Computed values

monoclinic In2GaAl3Sb6 (Cm, #8) / DFT (r2SCAN) / lattice parameter a: 14.75 Å / cell parameter along the b axis: 4.453 Å / cell parameter along the c axis: 12.60 Å / crystallographic density Dx: 4.926 g/cm^3 / avg. NN distance rNN: 2.691 Å / β angle of the conventional unit cell: 115.2 degrees
rhombohedral HfTaC2 (R-3m, #166), neutral tantalum on the hafnium site, 28-atom supercell / DFT-LDA / average nearest-neighbor outward relaxation at the defect site: -0.029 Å / maximum host-atom displacement Δr_max: 0.030 Å
orthorhombic ordered Hf0.75Zr0.25Al3 (Amm2, #38) / DFT (r2SCAN) / average bond length from Hf to its 12 closest atoms: 2.883 Å
tetragonal CuScSe2 (110) (I-42d, #122), 8.0 Å thick / DFT (PBE) / electron affinity (EA): 4.92 eV
TiNbO4 (I-4m2) / DFT (r2SCAN) / calculated VBM–CBM gap: 0.00 eV
MgSnAs2 (R3m), neutral As vacancy (next to 3 Mg and 1 Sn), 28-atom cell, from the pure elements / DFT (PBE) / formation energy E_f: 1.03 eV
InGaAl2N4 (P-42m), Ti substituting for Ga, 1 in 4 / DFT (r2SCAN) / lattice parameter a: 4.552 Å / cell parameter along the c axis: 4.609 Å / average bond length at the dopant site (4 nearest neighbors): 2.032 Å / per-atom volume change ΔV/V0: 0.850 %
monoclinic ordered Sn0.125Si0.875C (Pm, #6), nitrogen at the carbon position (site 2 of 8), 6.25% N substitution / GFN1-xTB (tight binding) / calculated widest band gap in the vicinity of the Fermi level: 2.119 eV / calculated E_LUMO − E_HOMO: 0.000 eV
D022 vanadium trialuminide (100), 9.4 Å thick / vdW-DF / work function: 4.17 eV
trigonal ordered Ga0.5Al0.5P0.5Sb0.5 (11-20) (P3m1, #156), 6.1 Å thick / DFT-LDA / ionisation energy: 5.23 eV
trigonal LiSbTe2 (P-3m1, #164) / PET-MAD-S 1.6 (machine-learned potential) / softest optical mode frequency at q = 0 (negative if unstable): 60.03 cm⁻¹
rhombohedral ordered Sc0.6In0.4N (R-3m, #166) / DFT (PBEsol) / heat of formation: -1.18 eV atom⁻¹
rhombohedral SnPbGe2 (11-20) (R3m, #160), 4.5 Å thick / DFT-LDA / electron affinity (EA): 4.35 eV
monoclinic TaTi2Se6 (C2/m, #12) / optB86b-vdW / mean density of states in a window of roughly ±0.2 eV centred on EF: 0.462 states/eV per atom
tetragonal CrWMo2O12 (P4, #75) / DFT (PBEsol) (remark: doubtful: the cell and its end members may not have kept one structure) / formation energy referenced to the P4cc phases of WMoO6 and CrMoO6: 23.44 meV atom⁻¹
triclinic InGa2As3 (P1, #1), neutral gallium vacancy (site 3 of 4), pure-element reservoirs, 24-atom supercell / DFT-LDA (remark: doubtful) / formation energy E_f: 3.00 eV
pyrite palladium diselenide (010), 9.4 Å thick / DFT (PBEsol) / work function: 4.82 eV; vs lab value: PdSe2 (puckered pentagonal layered, Pbca): work function = 4.88 eV (film, 20 layers, Kelvin probe force microscopy)
diamond cubic silicon (001) (Fd-3m, #227), 13.7 Å layer with hydrogen surface passivation / DFT (r2SCAN) / ionisation energy: 5.08 eV
monoclinic Zr2CoP (P21/m, #11) / DFT (PBE) / lattice parameter a: 5.261 Å / cell parameter along the b axis: 3.643 Å / cell parameter along the c axis: 7.428 Å / crystallographic density Dx: 6.773 g/cm^3 / avg. NN distance rNN: 2.487 Å / β angle of the conventional unit cell: 110.3 degrees
trigonal ZrSSe (P3m1, #156) / PBE+D3(BJ) / electron band mass: 0.51 m₀
CdHgSSe (P3m1) / Stillinger-Weber (force field) / second-order elastic constant C44: 25.76 GPa / Poisson's ratio (Voigt–Reuss–Hill average): 0.287 / longitudinal sound speed in the polycrystalline material: 3.782 km/s / transverse acoustic velocity vT in polycrystalline form: 2.066 km/s / Debye temperature ΘD from the average sound velocity: 230.2 K
rhombohedral PdNi (10-11) (R-3m, #166), 9.3 Å thick / DFT (PBE) / E_surf: 1.50 J m⁻²
wurtzite silicon carbide (10-10), 10.7 Å layer with hydrogen surface passivation / PBEsol+D3 / calculated VBM–CBM gap: 2.59 eV; vs lab value: bulk SiC (2H, P63mc): band gap = 3.2 eV
monoclinic ordered In0.5Ga0.25Al0.25As (Cm, #8) / DFT (PBEsol) / incompressibility: 63 GPa
α-tin monoxide (P4/nmm, #129) / rev-vdW-DF2 / lattice parameter a: 3.846 Å / cell parameter along the c axis: 4.845 Å; vs lab value: a = 3.804, c = 4.826 Å (tetragonal PbO (B10) type)
monoclinic Co2PdNiGe4 (Pm, #6) / PET-OMat-S (machine-learned potential) / heat of formation: -0.29 eV atom⁻¹
tetragonal Hf2Ni2Sn (P4/mbm, #127) / MACE-MPA-0 (machine-learned potential) / heat of formation: -0.56 eV atom⁻¹
monoclinic AlB5O (C2/m, #12) / DFT (PBEsol) / electron band mass: 0.37 m₀
NaLi2F3 (P21/m), Sr substituting for Na, 1 in 4 / PBE+D3(BJ) / calculated widest band gap in the vicinity of the Fermi level: 5.322 eV / calculated E_LUMO − E_HOMO: 0.000 eV
trigonal TaWS4 (P-3m1, #164), neutral tungsten vacancy, pure-element reservoirs, 36-atom supercell / PBE+D3(BJ) / formation energy E_f: 5.83 eV
rhombohedral TiCrC2 (R-3m, #166) / DFT (PBEsol) / average volume per atom: 8.9 Å^3/atom
trigonal Si2CGe (P3m1, #156), neutral carbon on the germanium site (site 1 of 2), 32-atom supercell / DFT-LDA / mean density of states in a window of roughly ±0.4 eV centred on EF: 0.196 states/eV per atom